Calculated properties

ordered Ga₀.₇₅Al₀.₂₅P (Pmm2), neutral P_Ga center (site 2 of 2), periodic cell with 32 atoms; HSE06@PBE; computed maximum gap around the Fermi energy: 1.043 eV; computed E_gap (HOMO-LUMO): 0.603 eV
SnTiZrSe₆, neutral V_Se center (next to 2 Sn and 1 Ti) in a sheet, periodic cell with 27 atoms; PBEsol; E_vac − EF: 5.35 eV
PdNi (R-3m), (10-10) surface, 6.1 Å film; PBEsol; mean NN distance: 2.461 angstrom; slab thickness d between the centres of the outermost atoms: 4.944 angstrom; minimum nearest-neighbour distance: 2.364 angstrom
calcium orthostannate(010) surface (Pbam), t_film = 9.7 Å; PBEsol; ionization potential: 5.17 eV
anti-CdI2-type tantalum hemicarbide; PET-OMat-S (machine-learned potential); volume: 13.9 Å^3/atom [measured: volume = 13.77 Å³/atom (293 K, diffraction)]
GaAl₅N₆ (P31m); SevenNet-l3i5 (machine-learned potential); G_Hill: 111.3 GPa; VRH Young's modulus: 279.7 GPa; c11: 352.0 GPa; c12: 132.3 GPa; c13: 100.3 GPa; c33: 358.1 GPa
Ga₃NAs₂(112̄0) surface (P3m1), t_film = 7.4 Å; LDA; ionization potential: 5.34 eV
ordered Sb₂Se₁.₅S₁.₅, free-standing 2D crystal; HSEsol (remark: doubtful); electron affinity: 4.66 eV